DFT results

Within DFT-LDA, Cl3F in Cmc2_1, no. 36 (under an applied pressure of 2 GPa) is found to have a computed electronic band gap of 1.57 eV. Bi3PS2 in Immm was studied in HSE, where its computed electronic band gap equals 0.00 eV. BaCa2OSb2Sr in I4mm, no. 107 was studied in BLYP, where its ΔEf equals -1.77 eV atom⁻¹. Within r²SCAN, AsLiO4Zn in I-4, no. 82 (using the LiZnPO4 cell parameters) is found to have a nearest-neighbor distance averaged over all atoms of 1.758 Å and a mean bond length between the As site and its 4 nearest neighbours of 1.692 Å. Within optB86b-vdW, Ca5Bi2O2 in P4/mmm is found to have a conduction-band effective mass of 0.18 m₀. SSeTe4Zn6 in I222, no. 23 (biaxial ε∥ = -0.8%, (010) plane) was studied in PET-OMat-S+D3(BJ) (machine-learned potential), where its ΔE vs. the undeformed cell equals 0.957 meV atom⁻¹ and its average in-plane stress (tensile positive) equals -0.874 GPa. Al2CoNi5 in I4/mmm, no. 139 was studied in HSE (remark: doubtful), where its largest normal-mode wavenumber at the simulation cell's Brillouin-zone center equals 354.8 cm-1 and its mixing enthalpy with respect to Pm-3m Ni3Al and Pm-3m Co3Al equals 29.94 meV atom⁻¹. Experiment gives MnTe (NiAs type, P63/mmc) an ordered moment of 5 μB (for Mn). Within HSE, MnTe in I-4m2, no. 119 is found to have a max. atomic spin moment ms of 4.617 μ_B. As2SiSn in I-42d, no. 122 was studied in MS-B86bl, where its ΔEf equals 0.13 eV atom⁻¹. When unstrained CuLuSi (P63/mmc) is measured, the volume is 17.33 Å³/atom (diffraction). Within HSEsol, CuLuSi in P6_3mc, no. 186 (biaxial ε∥ = +3%, (0001) plane) is found to have an atomic volume of 17.5 Å^3/atom. Within HSE06+BSE, Sr2TaNbO7 in Cm (-4.5% biaxial strain in the (001) plane) is found to have an EB of the lowest-lying direct exciton of 1.673 eV, an energy of the first bright exciton of 4.401 eV and a BSE refractive index at 589 nm of 1.927. ReSn4 in I4/mmm, no. 139 was studied in r²SCAN, where its computed electronic band gap equals 0.00 eV. Within r2SCAN+D3(BJ), Cl2GaI in P-1, no. 2 (under an applied pressure of 1 GPa) is found to have an atomic volume of 29.6 Å^3/atom. LiMg3Sc8 in Cm, no. 8 was studied in DFT-LDA (remark: doubtful: it includes the strain energy of another functional's geometry), where its mixing enthalpy with respect to Cmcm Sc2Mg and Cmcm Sc2Li equals 3.344 meV atom⁻¹. Measurements on unstrained LaOPZn (P4/nmm) find a band gap of 1.5 eV (approximate). Within DFT-LDA, LaOPZn in R-3m, no. 166 (uniaxially strained by -4.5% along [11-20], zero transverse strain) is found to have a computed smallest direct gap of 1.085 eV. Experimentally, MgBi2O6 (P42/mnm) has an optical gap of 1.61 eV (diffuse reflectance). MgBi2O6 in P42/mnm was studied in CAM-B3LYP, where its computed smallest direct gap equals 4.007 eV.